Calculated properties

Mo3TaNb2 (space group P2/m)
functional: PBEsol
lowest optical phonon at the zone centre (negative if imaginary): 107.8 cm⁻¹
electron-phonon coupling constant λ: 0.317
electrons' mean free path at 300 K: 13.35 nm

Bi2In2AuAg (space group F222)
functional: r2SCAN
remark: without LO-TO splitting
highest zone-center phonon: 148 cm-1

Hf2GeS4Se2 (space group Cm)
functional: r2SCAN+D3(BJ)
shortest distance from S to its first shell of neighbours: 2.272 Å

YInSc2N4 (space group R-3m)
functional: PBEsol
elastic Debye temperature: 644.3 K

Fe2BaC2 (space group I4/mmm), (001) biaxial strain, ε = +3%
functional: MN12-SX
calculated band gap: 0.00 eV

alpha-SnO (space group P4/nmm), -3% uniaxial strain along [110]
functional: optB88-vdW
volume: 18.9 Å³/atom
expt.: unstrained SnO (P4/nmm): volume 17.48 Å³/atom (diffraction)

CdMg2P2 (space group P3m1)
functional: HSE06
calculated smallest direct gap: 1.651 eV

Co2YGe2 (space group Fmmm)
functional: PBEsol+DMFT
largest lasting moment of a d shell in the paramagnet: 0.205 μB
largest instantaneous moment of a d shell: 1.413 μB
mass enhancement of the quasiparticles: 1.341